Simulation summary

Ni3Sn-type Sc3In
functional: revPBE+D3
spin magnetic moment of Sc: 0.36 μB
expt.: ordered moment 0.045 μB (for Sc, zero-field magnetization extrapolated to T = 0)

MgCu2-type ScNi2
functional: HSEsol
spin magnetic moment of Sc: 0.20 μB
spin magnetic moment of Ni: 0.20 μB

hcp Sc in P63/mmc
functional: r²SCAN
spin magnetic moment of Sc: 0.45 μB

Sc2Co in No. 140
functional: PBE
spin magnetic moment of Sc: 0.00 μB
spin magnetic moment of Co: 0.00 μB

ScCo2 in No. 227
functional: B3LYP
spin magnetic moment of Sc: 0.41 μB
spin magnetic moment of Co: 1.85 μB

C14 ScFe2 in P63/mmc
functional: HSEsol
spin magnetic moment of Sc: 0.80 μB
spin magnetic moment of Fe: 2.93 μB